Experimentally, MgSiO3 (enstatite, Pbca) has a band gap of 8.8 eV (300 K, normal-incidence specular reflectance). DFT-PBE predicts that ilmenite-type MgSiO3 has a computed band gap of 5.8 eV.
In experiments on BaAlGe (P-6m2), the band gap is 0 eV (a metal, no gap). revPBE+D3(BJ) gives hexagonal BaAlGe [P-6m2] a computed band gap of 0.0 eV.